First-principles data

orthorhombic CoGeMoRh5 (Pmmm) | HSE | calculated energy band gap 0.00 eV
tetragonal GaIn3Sb4 (P-4m2) | GGA-PBEsol | C44 27.79 GPa | Poisson's ratio from the Hill-averaged bulk and shear moduli 0.293 | empirical Vickers hardness estimate 3.230 GPa | aggregate compressional wave velocity VP 3.593 km/s | transverse sound velocity vt of the polycrystalline aggregate 1.946 km/s | ΘD (elastic) 201.3 K
InSb-I | M06-2X | calculated minimum direct band gap 2.704 eV [experiment: band gap 0.17 eV (sphalerite, 300 K, direct)]
rhombohedral PbSe2Sr (R-3m) | GGA-PBEsol | electron effective mass 0.20 mₑ
tetragonal AgBaGa3 (I-4m2) | r²SCAN | volume 22.8 Å3/atom
tetragonal Ag2PSr (I-4m2) | r²SCAN+rVV10 | mean density of states in a window of roughly ±0.2 eV centred on EF 0.535 states/eV per atom | ⟨vF⟩ 3.757 10⁵ m/s
Ag2SiS3 (Cc), at 4 GPa | GGA-PBEsol | volume 19.3 Å3/atom
rhombohedral CHfSZr (R3m) | SevenNet-0 (machine-learned potential) | Voigt–Reuss–Hill shear modulus 72.28 GPa | Young's modulus (Voigt–Reuss–Hill average) 188.7 GPa | C11 246.1 GPa | C12 96.73 GPa | C13 117.3 GPa | C33 315.3 GPa
LaZrTaO6 (P-31c), on the lattice of LaTiTaO6 | r²SCAN | lowest zone-centre optic mode frequency (negative when imaginary) 58.11 cm^-1 | one-third of the trace of the high-frequency dielectric tensor 4.223 | mean long-wavelength refractive index 2.055 | birefringence Δn (ne − no) -0.124
AlB2-type TaB2 (P6/mmm), +2.4% biaxial strain in the (10-10) plane | PET-MAD-S 1.6 (machine-learned potential) | lowest zone-centre optic mode frequency (negative when imaginary) 379.4 cm^-1
orthorhombic AsRhSe (Pmn21) | r²SCAN | volume 18.3 Å3/atom
tetragonal LiO2Sc (I-42d) | DD-RSH-CAM | calculated minimum direct band gap 8.530 eV
BaCaBeSb2 (Cmc21), -1.6% biaxial strain in the (100) plane | HSE | calculated energy band gap 0.56 eV
tetragonal CuRh2RuZr8 (I4/mmm) | r²SCAN+SOC | ΔEf -0.44 eV/atom
orthorhombic F3K2Rb (Immm) | PET-MAD-S 1.6 (machine-learned potential) | ΔEf -2.87 eV/atom
monoclinic CaI4Tl2 (C2/m), -1.2% strain applied along the [010] axis | HSE | calculated energy band gap 3.14 eV
BeZnTe2 (P3m1) | GGA-PBEsol | C13 26.89 GPa | C33 121.0 GPa | C44 24.91 GPa | Poisson's ratio from the Hill-averaged bulk and shear moduli 0.267 | aggregate compressional wave velocity VP 4.151 km/s | transverse sound velocity vt of the polycrystalline aggregate 2.339 km/s
monoclinic TaTi (P21/m) | PBEsol+DMFT | largest paramagnetic-state d-shell local moment at long times 0.218 μB | largest instantaneous d-shell moment m_inst 1.639 μB | quasiparticle mass enhancement 1.140
orthorhombic Ag2S2SeSn (Cmc21) | GGA-PBEsol | Voigt–Reuss–Hill shear modulus 13.58 GPa | Young's modulus (Voigt–Reuss–Hill average) 37.74 GPa | Poisson's ratio from the Hill-averaged bulk and shear moduli 0.389 | aggregate compressional wave velocity VP 3.740 km/s | transverse sound velocity vt of the polycrystalline aggregate 1.592 km/s | ΘD (elastic) 184.0 K
cubic AgScZn2 (Fm-3m) | optB88-vdW | volume 16.5 Å3/atom
ZrGa2-type Al2Ti, ε_biax = -1% in the (100) plane | r²SCAN | volume 15.5 Å3/atom [experiment: unstrained Al2Ti (Cmmm): volume 16.09 Å³/atom (diffraction)]
Ga2At3 (I41/amd), -1.5% biaxial strain in the (110) plane | GGA-PBEsol (remark: doubtful) | mean density of states in a window of roughly ±0.2 eV centred on EF 0.147 states/eV per atom
rhombohedral Be4CdS4Se (R3m) | r²SCAN | electron effective mass 0.59 mₑ
LiGaSTe (I212121) | GGA-PBEsol | one-third of the trace of the high-frequency dielectric tensor 6.656 | mean long-wavelength refractive index 2.580
tetragonal KLi2O4V (I-42m) | GGA-PBEsol | ε(0) 8.4
monoclinic As3GaIn4Sb2 (Cm) | SevenNet-l3i5+D3(BJ) (machine-learned potential) (remark: without LO-TO splitting) | highest-frequency Γ mode without LO–TO splitting 223 cm^-1
hexagonal Hf5In (P-62m) | optB86b-vdW | volume 21.7 Å3/atom
trigonal GaIn5N6 (P31m) | evGW@r²SCAN | calculated minimum direct band gap 0.385 eV
BaMn2Pb2 (Fmmm) | r²SCAN | magnetic moment per atom 1.63 μB per atom
monoclinic K3Rh3Se5Te (Cm) | PET-OMat-S (machine-learned potential) | bulk modulus K 47 GPa
Zn2GeSiN4 (I-4) | RPA@r²SCAN | ΔEf -0.62 eV/atom
zinc-blende ZnSe (F-43m), +3% uniaxial strain along [111] | PBEsol+U | volume 22.9 Å3/atom [experiment: unstrained ZnSe (F-43m): volume 22.76 Å³/atom (diffraction)]